crystal	symmetry	system	theory	remark	result	expt.
Bi2FeAlS6	R3	-	rSCAN	doubtful: it includes the strain energy of another functional's geometry	formation energy -0.55 eV/atom	-
Ti2InC	P63/mmc	at 6 GPa	DFT (PBEsol)	-	change in volume -3.856 %	-
BSb	P4/nmm	-	r2SCAN meta-GGA	doubtful: it includes the strain energy of another functional's geometry	formation energy 0.94 eV/atom	-
WC-type MoN	P-6m2	-	r2SCAN+rVV10	-	density of states within about 0.2 eV of the Fermi level 0.516 states/eV per atom; mean Fermi velocity 6.599 10⁵ m/s	-
Fe4Mn	I4/mmm	-	vdW-DF-C09	doubtful: it includes the strain energy of another functional's geometry	formation energy 0.04 eV/atom	-
In3Al3N5P	P3m1	+2.4% biaxial strain in the (0001) plane	DFT-LDA	-	density of states within about 0.4 eV of the Fermi level 0.081 states/eV per atom	-
NaCl-type GaP	-	-	GFN1-xTB (tight binding)	-	volume 18.6 Å³/atom	GaP (F-43m): volume = 20.24 Å³/atom (diffraction)
ordered BaZr0.5Ti0.5O3	Fm-3m	-	PBE0+D3(BJ)	-	calculated band gap 4.67 eV	BaZr0.5Ti0.5O3 (alloy, Pm-3m): band gap = 3.3 eV (diffuse reflectance)
ordered W0.5Mo0.5S0.5Se1.5	Cm	-1.6% biaxial strain in the (100) plane	GFN1-xTB (tight binding)	-	calculated band gap 1.40 eV	-
B33 ZrNi	Cmcm	-1.6% biaxial strain in the (001) plane	EAM (force field)	doubtful: it relaxed to a cell whose proportions differ from the given one's by over 8%	volume 15.6 Å³/atom	unstrained ZrNi (Cmcm): volume = 16.65 Å³/atom (diffraction)
CdZn2SSe2	Cm	-	HSE06@PBE	-	calculated smallest direct gap 1.871 eV	-
SnGeSSe	-	sheet, +2% uniaxial strain along a shortest lattice vector	DFT (PBEsol)	-	lattice constant a 4.036 Å; lattice constant b 4.107 Å; mean distance to the nearest neighbour 2.537 Å; height between the outermost atoms 8.108 Å; shortest distance from Ge to its first shell of neighbours 2.386 Å; longest distance from Ge to its first shell of neighbours 2.667 Å	-
Sb2STe2	R3m	-	PBEsol+D3(BJ)	-	calculated band gap 0.42 eV	-
Hg2SSe	P3m1	-	PET-OMat-S+D3(BJ) (machine-learned potential)	without LO-TO splitting	highest zone-center phonon frequency 265 cm-1	-
ordered InAs0.75Sb0.25	Pc	-	r2SCAN meta-GGA	doubtful: it includes the strain energy of another functional's geometry	formation energy -0.34 eV/atom	-
SiO2	Ama2	-2% biaxial strain in the (100) plane	HSE06@PBE	-	calculated smallest direct gap 7.583 eV	unstrained SiO2 (P42/mnm): optical gap = 8.75 eV (single crystal, 290 K, optical absorption threshold)
CuZnO2	F-43m	-	SevenNet-0 (machine-learned potential)	-	volume 12.0 Å³/atom	-
SrO2	I4_1/amd	-	DFT (PBEsol)	-	density 3.463 g/cm³; mean distance to the nearest neighbour 2.109 Å; lattice constant a 3.796 Å; lattice constant c 15.92 Å; shortest distance from Sr to another atom 2.316 Å	SrO2 (tetragonal, I4/mmm): density = 4.78 g/cm³ (298 K)
Ba3HfNb2O9	P4/mmm	-	MACE-MPA-0 (machine-learned potential)	-	lowest optical phonon at the zone centre (negative if imaginary) 59.47 cm⁻¹	-
BiSbTe3	-	2D form, +0.8% biaxial strain in its plane	DFT (PBEsol)	-	ionization energy 5.18 eV	-
Pb2Se2VO8Cl	P2_1	-	r2SCAN meta-GGA	doubtful	mean electron effective mass 1.89 m_e	-
Mn6PtNi	P4/mmm	-	DFT (PBEsol)	-	density of states within about 0.2 eV of the Fermi level 1.263 states/eV per atom; spin polarisation near the Fermi level 9.09 %; largest spin moment on one atom 1.300 μB	-
Fe7Co3Pd3Ni	P4mm	+3.6% biaxial strain in the (001) plane	MACE-MPA-0 (machine-learned potential)	-	volume 12.9 Å³/atom	-
CdZn5O6	Cm	-1.5% biaxial strain in the (010) plane	DFT (PBE)	-	volume 12.8 Å³/atom	-